Calculated properties

We ran r2SCAN+rVV10 on BiRbCs₂Cl₆ [P2₁/c] and found that its theoretical minimum direct band gap is 4.51 eV.
When GaNiPt₂ [I4/mmm] is calculated with r2SCAN, the net spin moment is 0.0 Bohr magnetons per atom.
We ran r2SCAN+rVV10 on ScRbCs₂Cl₆ [P2₁/c] and found that its theoretical minimum direct band gap is 4.64 eV.
When MnSbS2Cl [Pnma] is calculated with r2SCAN+rVV10, the mean atomic volume is 22 Å3/atom.
When Fe(OH)3 [R3c] is calculated with r2SCAN+rVV10, the theoretical minimum direct band gap is 1.97 eV.
When CuPbF₄ [C2/c] is calculated with r2SCAN+rVV10, the net spin moment is 0.0 Bohr magnetons per atom.
We ran r2SCAN on As [Pm-3m] and found that its mean atomic volume is 20 Å3/atom. As measured, As (R-3m) has a volume of 21.30 Å³/atom (4 K, diffraction).
We ran r2SCAN on Na2FeH5 [Cm] and found that its density ρ is 2.21 g/cc and its atomization energy per atom is 2.45 eV per atom.
We ran PBE on chromium diboride (CrB₂) [P6₃/mmc] and found that its mean atomic volume is 8 Å3/atom. In the lab, CrB2 (P6/mmm) shows a volume of 7.82 Å³/atom (diffraction).
We ran r2SCAN on Al₅La₄Si₃H₄ [P1] and found that its net spin moment is 0.0 Bohr magnetons per atom.
When Be₂ZnLi₂Se₄ [I-42m] is calculated with r2SCANh, the net spin moment is 0.0 Bohr magnetons per atom.
We ran r2SCAN+U on FeB₃O₆ [P6₃/m] and found that its energy by which FM order is favored over the best competing order is -1 meV per magnetic atom.